Computed values

Calculations on Ta₂NiPt in #25 (at 2 gigapascals) with DFT-PBEsol yield an average DOS within approximately ±0.2 eV of the Fermi level of 0.957 states/eV per atom and an average vF of 3.224 10⁵ m/s.
Calculations on MoMnSe₄ in #12 with rev-vdW-DF2 yield an E_form of -0.40 eV atom⁻¹.
Calculations on HfPtO₄ in #12 with rev-vdW-DF2 yield an E_form of -1.98 eV atom⁻¹.
Calculations on strontium hafnium selenide (SrHfSe₃) in #63 with DFT-PBEsol yield an average volume per atom of 26.1 A^3/atom.
With r2SCAN+D4, we obtain for C10F8 in P21/c (at 1 GPa) an average volume per atom of 11.2 A^3/atom. Experimentally, C10F8 (P21/c) at ambient pressure has a volume of 11.76 Å³/atom (100 K, diffraction).
With WC, we obtain for InScZnO₄ in #160 ((0001)-plane biaxial strain: +2%, cell clamped out of plane) a directionally averaged hole effective mass (harmonic mean) of 0.648 m_e, an E_strain of 11.97 meV per atom and a direction-averaged in-plane stress σip (positive for tension) of 7.313 GPa.
Calculations on copper(I) aluminate (CuAlO₂) in #122 with N12 yield a computed bandgap energy of 0.20 eV.
With DFT-PBEsol, we obtain for dilithium peroxide (LiO) in #64 an average volume per atom of 8.6 A^3/atom. When LiO (P63/mmc) is measured, the volume is 8.37 Å³/atom (diffraction).